PbFBr [P4/nmm] / r²SCAN / formation enthalpy: -1.93 eV atom⁻¹
Ag$_2$TiSe$_3$ [Imm2, orthorhombic] / MACE-MPA-0 (machine-learned potential) / volume: 27.3 Å^3/atom
Cd2Sn2S3Se [R3m], on the lattice of Pb2Sn2S3Se / LDA / calculated smallest valence-to-conduction band gap at the same k-point: 0.524 eV
Ag2AlSn [P4/mmm] / r2SCAN+SOC / density of states within about 0.2 eV of the Fermi energy: 0.294 states/eV per atom
VRh$_2$Pt [P4/mmm, tetragonal] / PET-OMAD-S (machine-learned potential) / volume: 13.6 Å^3/atom
PdPtNi$_2$GeSi [P4mm, tetragonal], -2.4% strain applied along the [110] axis / rVV10 / volume: 13.7 Å^3/atom
In$_2$SnS [I-42d, tetragonal] / PET-OMat-S (machine-learned potential) / softest optical mode frequency at q = 0 (negative if unstable): 32.42 1/cm
SnS$_2$ [Fd-3m, cubic] / r²SCAN (remark: without LO-TO splitting) / highest optical phonon frequency at Γ: 322 1/cm; vs experiment: SnS2 (P-3m1): highest zone-centre phonon 339 cm⁻¹ (single crystal, room-temperature far-infrared reflectivity)